Formula  Symmetry  Case  Theory  Remark  Result  experiment
Ba3Hg8Sn3  C2/m  -  r²SCAN  -  formation energy from the elements -0.46 eV atom⁻¹  -
SrPb7Ti12O32  #8  -  HSE06+D3  -  calculated energy gap including spin-orbit interaction 2.83 eV; D_calc 6.31 g/cm³; energy relative to competing phases 43 meV/atom  -
Cs2AgBiF6  #225  -  optB86b-vdW  -  formation energy from the elements -2.41 eV atom⁻¹  -
Hf2TiN  #166  -  r²SCAN  -  D_calc 10.68 g/cm³; energy relative to competing phases 146 meV/atom; cohesive energy 6.53 eV atom⁻¹; total density of states (TDOS) at EF 0.60 per eV per atom  -
InAl2As3  #9  nickel-on-indium substitution  r2SCAN+rVV10, against HSE06's band edges  -  acceptor ionization energy 0.59 eV; trap depth of the deepest defect level, relative to the nearest band edge 0.59 eV  -
Al35WN36  #8  -  r²SCAN  -  D_calc 3.58 g/cm³; energy relative to competing phases 61 meV/atom; cohesive energy 5.79 eV atom⁻¹  -
Hf4N5 (001) surface  #87  -  PET-MAD, on structures that it relaxed and DFT didn't  on (001), with the saddle 0.83 eV below the gas  Ea(H2O(g) dissociative adsorption, MLIP//MLIP) 0.00 eV  -
LiLaSb (10-11) surface  #187  -  r²SCAN  -  r2SCAN E_ads(CH4, molecular) -0.14 eV  -
PrIr2Si  #141  neutral vacancy on the praseodymium sublattice, Pr-rich limit  r²SCAN  -  formation energy 5.15 eV  -
YAgSe2  P212121  (010) surface  r²SCAN  -  surface energy per unit area 0.54 J/m²  -
NiB2O4  C2/c  -  r2SCAN+U  -  formation energy from the elements -2.26 eV atom⁻¹  -
Sc4Ni3Ir (001) surface  #47  -  r²SCAN  -  r2SCAN E_ads(CH4, molecular) -0.13 eV  -
Al15Sn8MoO32  #1  -  r²SCAN  the magnetic order is undecided  max. atomic moment 0.63 Bohr magnetons; μ0M 0.01 T; energy gain of the FM state over the most stable alternative spin configuration 0.0 meV per magnetic atom  -
CsSb4O6I  #191  -  r2SCAN+rVV10  -  mean atomic volume 23.2 Å^3/atom  -
Rb24Pb7RuF48  P-1  -  HSE  -  calculated bandgap energy 1.38 eV  -
EuAg4Ga  #187  -  r²SCAN  -  net magnetic moment μ 1.19 μ_B/atom  -
Cu2ZnGeSe2S2 (010) surface  #31  -  the study of adsorption in HSE06 (starting from r2SCAN's structures)  -  energy of hydrogen adsorption with the Heyd–Scuseria–Ernzerhof (HSE06) functional 1.15 eV  -
Mg4TeSe2S (114) surface  #115  -  r2SCAN+rVV10  -  surface energy per unit area 0.58 J/m²  -
triclinic BiTaO4  -  -  an optimally tuned hybrid with spin-orbit coupling  -  calculated bandgap energy 4.13 eV  band gap 2.77 eV (powder, UV-visible diffuse reflectance)
KSr2Si4O10F  #14  -  r2SCAN+U ΔSCF, scaled to measurement  -  est. first 4f-to-5d transition energy of Ce(III) in absorption 3.85 eV  -
double perovskite Sr2ScTaO6  #14  -  HSE  -  mean atomic volume 13.1 Å^3/atom  -
CdIn4P4Se  #160  -  r²SCAN  -  D_calc 4.89 g/cm³; energy relative to competing phases 12 meV/atom; cohesive energy 3.12 eV atom⁻¹  -
GdFe4B  P6/mmm  -  r²SCAN  -  net magnetic moment μ 0.23 μ_B/atom  -
WAlB MAB phase (170) surface  -  -  r²SCAN  -  surface energy per unit area 2.17 J/m²  -